* MgZn3Hg2S2Se4 (space group Cm): PET-OMat-S+D3(BJ) (machine-learned potential) atomic volume 24.1 A^3/atom
* Ta2MoGa2 (space group P4/mbm): r²SCAN atomic volume 16.0 A^3/atom
* LiNbO3-type MgTiO3 (space group R3c), +0.75% uniaxial strain along [1-100]: r²SCAN atomic volume 10.2 A^3/atom; vs experimental value: unstrained MgTiO3 (R-3): volume = 10.26 Å³/atom (diffraction)
* Sr2CaBi2 (space group Cmc21): GGA-PBEsol atomic volume 36.7 A^3/atom
* hexagonal TaB2: PET-MAD-S 1.6 (machine-learned potential) atomic volume 9.1 A^3/atom; vs experimental value: volume = 8.98 Å³/atom (diffraction)
* La4RhAg3 (space group Pmm2): HSEsol atomic volume 26.8 A^3/atom
* Ca4RhSn3 (space group Pmm2): GGA-PBEsol (remark: doubtful: it relaxed to a cell whose proportions differ from the given one's by over 8%) atomic volume 27.8 A^3/atom
* Ti2ZrMoS8 (space group P2/m): rVV10 atomic volume 20.1 A^3/atom
* Hf5C4O (space group Immm): GAM atomic volume 12.3 A^3/atom
* hexagonal close-packed Ar, pressure: 1 GPa: HSE06+D3 atomic volume 34.4 A^3/atom
* GeZr6C6Sn (space group R3m): MACE-MPA-0 (machine-learned potential) atomic volume 17.6 A^3/atom
* Cr2GaC MAX phase (space group P63/mmc): BLYP atomic volume 11.7 A^3/atom